DFT results

According to r2SCAN, PbTiGeO5 (space group C2/c) (at 8 GPa) has a median energy of the optical transitions of 6.822 eV.
At the HSE06 level, In$_3$GaNAs$_3$ (space group R3m, rhombohedral) (P = 8 GPa) shows a calculated band gap of 0.00 eV.
According to HSE06+BSE, CF$_2$OS (space group P2$_1$/c, monoclinic) has a binding energy of the lowest direct exciton of 3.637 eV.
At the PBEsol level, Ge$_3$C$_4$ (space group C2/m, monoclinic) shows a hole mass (harmonic mean over directions) of 0.305 m_e.
At the MACE-MPA-0 (machine-learned potential) level, Pd$_2$AgGe (space group P4/mmm, tetragonal) shows an elastic constant C44 of 48.51 GPa, a Poisson's ratio (Hill average) of 0.392, a longitudinal speed of sound in a polycrystal of 3.973 km/s, a transverse speed of sound in a polycrystal of 1.673 km/s and an elastic Debye temperature of 223.9 K.
At the SevenNet-l3i5+D3(BJ) (machine-learned potential) level, C$_2$H$_5$N$_3$O$_3$ (space group Cc, monoclinic) shows a volume of 8.6 Å³ per atom. In the lab, C2H5N3O3 (Cc) shows a volume of 8.42 Å³/atom (77 K, diffraction).
According to r2SCAN, V3Rh (space group Pm-3n) has a volume of 13.4 Å³ per atom. In the lab, it shows a volume of 13.54 Å³/atom (diffraction).
At the r2SCAN level, Sc2Rh4GaAl (space group P4/mmm) shows a density of states within about 0.2 eV of the Fermi level of 0.120 states/eV per atom, a shear modulus (Hill average) of 93.48 GPa, a Young's modulus (Hill average) of 239.1 GPa, an elastic constant C11 of 302.9 GPa, an elastic constant C12 of 122.4 GPa and an elastic constant C13 of 115.6 GPa.
At the LDA level, CO2 (space group Cmce) shows a shear modulus (Hill average) of 6.85 GPa, a Young's modulus (Hill average) of 17.96 GPa, an energy relative to the Pbcn structure of -5.24 meV/atom and a Poisson's ratio (Hill average) of 0.310. As measured, CO2 (Pa-3) has a Poisson's ratio of 0.26 (80 K). As measured, CO2 (solid, Pa-3) has a Young's modulus of 13.12 GPa (80 K).
At the HSE06 level, Ti4O5 (space group I4/m) (+1% biaxial strain in the (001) plane) shows a volume of 10.0 Å³ per atom.
At the EAM (force field) level, ZrFeCo$_4$ (space group F$\bar{4}$3m, cubic) shows a longitudinal speed of sound in a polycrystal of 5.865 km/s, a transverse speed of sound in a polycrystal of 2.920 km/s and an elastic Debye temperature of 419.8 K.
At the rev-vdW-DF2 level, Ni$_3$Cu$_3$Sn$_2$ (space group Pmmm, orthorhombic) (remark: doubtful: it includes the strain energy of another functional's geometry) shows an energy of formation of -0.08 eV per atom.
According to PET-OMAD-S (machine-learned potential), Ti4Ru3Cu (space group Fmmm) has an energy of formation of -0.55 eV per atom.
According to PBEsol, Cr$_2$Al (space group P$\bar{3}$m1, trigonal) (120° spiral magnetic order) has a largest spin moment on one atom of 0.000 μB, an energy relative to the parallel start of 0.003 meV per Cr atom and a density of states within about 0.4 eV of the Fermi level of 0.637 states/eV per atom. When Cr2Al (tetragonal MoSi2 type, I4/mmm) is measured, the ordered moment is 1.06 μB (for Cr, 298 K, powder neutron diffraction).
According to BLYP, Ru3NiAl4 (space group Cmmm) has a calculated band gap of 0.00 eV.
According to HSE06, Ge$_6$PbTe$_8$ (space group R$\bar{3}$, rhombohedral) has a calculated band gap of 0.00 eV.